r2SCAN meta-GGA predicts that body-centered cubic Mo has a volume of 15.7 Å^3/atom. Measurements on it find a volume of 15.58 Å³/atom (diffraction).